| Compound | Space group | System | Method | Remark | Result | experiment |
|---|---|---|---|---|---|---|
| HgS$_4$Zn$_3$ | P3m1, #156 | - | Stillinger-Weber (force field) | - | atomic volume 21.1 Å³/atom | - |
| TaMoSn2S8 | Pmm2 | - | LDA | - | density of states within about 0.4 eV of the Fermi energy 0.418 states/eV per atom | - |
| CdHgS$_3$Zn | P3m1, #156 | under biaxial strain of -2% in the (0001) plane | PBE+D3(BJ) | - | strain-induced change in total energy 5.849 meV atom⁻¹; ⟨σ$_∥$⟩ (tension positive) -1.973 GPa | - |
| alpha-SeSn | Pnma, #62 | sheared by +2.25% between the [001] and [100] axes | rev-vdW-DF2 | - | mean nearest-neighbour distance 2.780 Å; shortest Se–neighbor distance in the first coordination shell 2.777 Å; distance from selenium to the furthest atom in its first coordination sphere 2.827 Å | - |
| Sr2RuPbO6 | P4/mmm | - | SevenNet-l3i5 (machine-learned potential) | - | atomic volume 14.2 Å³/atom | - |
| NTi | Fm$\bar{3}$m, #225 | in the HfN lattice | LDA | - | density of states within about 0.2 eV of the Fermi energy 0.541 states/eV per atom; mean carrier speed at the Fermi energy 5.815 10⁵ m/s | - |
| O$_4$SiSn | C2, #5 | - | PBE | - | atomic volume 19.5 Å³/atom | - |
| BaHfMgO$_6$Ti | Pmmm, #47 | - | PBEsol | doubtful | orientationally averaged effective hole mass (harmonic average) 1.419 m_e | - |
| Co$_2$NiSi$_2$V | Pmc2$_1$, #26 | under biaxial strain of +0.8% in the (001) plane | SevenNet-0 (machine-learned potential) | - | strain-induced change in total energy 0.804 meV atom⁻¹; ⟨σ$_∥$⟩ (tension positive) 1.352 GPa | - |
| ZrSSe | - | sheet, +1.5% biaxial strain in its plane | HSE06@PBE | - | calculated min. direct gap 2.432 eV | - |
| SrCaSn2O6 | Pmma | Pmma order with 67% unlike pairs | r2SCAN | - | effective mass of electrons 0.36 m_e | - |
| wurtzite GaN | P63mc | -1.5% uniaxial strain along [0001] | PBE+D3(BJ) | - | static k value 10.4 | unstrained GaN (P63mc): static permittivity 9 (300 K) |
| MnP-type NiSi | Pnma, #62 | ε_[010] = -0.5%, uniaxial | PBEsol | - | distance from nickel to the furthest atom in its first coordination sphere 2.668 Å; avg. transverse strain ε$_T$ 0.217 % | - |
| CSi | P3m1, #156 | under biaxial strain of +2.4% in the (10$\bar{1}$0) plane | GW (G₀W₀@PBEsol) | - | calculated min. direct gap 3.704 eV | unstrained CSi (3C, F-43m): smallest direct gap 6.0 eV (298 K) |
| Co$_2$NiPtSi$_4$ | Pm, #6 | - | PBE | - | density of states within about 0.2 eV of the Fermi energy 0.304 states/eV per atom | - |
| LiSbTa2N4 | I-4m2 | - | PBEsol | - | atomic volume 10.9 Å³/atom | - |
| C15 W$_2$Zr | - | under biaxial strain of +1.5% in the (001) plane | PET-MAD-S 1.6 (machine-learned potential) | - | atomic volume 18.9 Å³/atom | unstrained W2Zr (Fd-3m): volume 18.36 Å³/atom (diffraction) |
| Ba2BiNbO6 | P4/mmm | at 7.5 GPa | PBEsol | - | density of states within about 0.2 eV of the Fermi energy 0.140 states/eV per atom | - |
| O$_4$TaTi | I$\bar{4}$m2, #119 | - | HSE06 | - | net magnetic moment μ 0.15 Bohr magnetons per atom | - |
| EuPdSi | P2$_1$3, #198 | - | PBE+U | - | atomic volume 23.0 Å³/atom | - |
| SnSi11 | Cm | -1.5% biaxial strain in the (001) plane | rSCAN | - | calculated band-gap energy 0.25 eV | - |
| In2AuCl3 | P-3m1 | - | GW (G₀W₀@PBE) | - | calculated band-gap energy 1.83 eV | - |
| CaF2-type NiSi$_2$ | - | - | r2SCAN | - | c$_{44}$ 86.03 GPa; ν$_{VRH}$ 0.341; longitudinal wave velocity of the polycrystalline aggregate 7.046 km/s; shear sound speed (polycrystalline) 3.464 km/s; Debye temperature from elastic wave velocities 491.3 K | - |
| tetragonal S$_2$Si | - | under biaxial strain of -0.8% in the (001) plane | PET-OMAD-S (machine-learned potential) | - | minimum optical phonon frequency ω$_{min}$ at the Γ point (imaginary modes negative) 112.3 1/cm | - |
| SbVSe4 | P-6m2 | - | MS2 | doubtful: it includes the strain energy of another functional's geometry | formation energy per atom -0.28 eV/atom | - |
| O$_6$PbSn$_2$Sr | Fm$\bar{3}$m, #225 | - | PBEsol | doubtful | orientationally averaged effective hole mass (harmonic average) 1.153 m_e | - |
| Cd$_3$S$_4$Zn | Pm, #6 | P1 chemical order, 42% hetero-pairs | r2SCAN | - | calculated density 4.615 g/cm^3; mean nearest-neighbour distance 2.441 Å; unit-cell parameter a 6.653 Å; b-axis length 4.056 Å; c-axis lattice parameter 7.078 Å; cell angle beta (conventional cell) 90.13 ° | - |
| Cd$_3$HgSeTe$_3$ | R3m, #160 | - | PBEsol | - | formation energy per atom -0.33 eV/atom | - |
| BaLaO$_6$RuSr | R3, #146 | -4.5% biaxial strain parallel to (0001), zero out-of-plane strain | PBE | - | net magnetic moment μ 0.30 Bohr magnetons per atom | - |
| MoReSe$_2$Te$_2$ | P3m1, #156 | - | PET-OMat-S (machine-learned potential) | doubtful: it includes the strain energy of another functional's geometry | formation energy per atom -0.20 eV/atom | - |
| vacancy-ordered double perovskite Br$_6$K$_2$Pt | Fm$\bar{3}$m, #225 | - | HSE06@PBE | - | calculated band-gap energy 2.16 eV | - |
| Bi3As5 | R3m | at 2 GPa | PBEsol | - | relative change in volume ΔV/V$_0$ -3.691 % | - |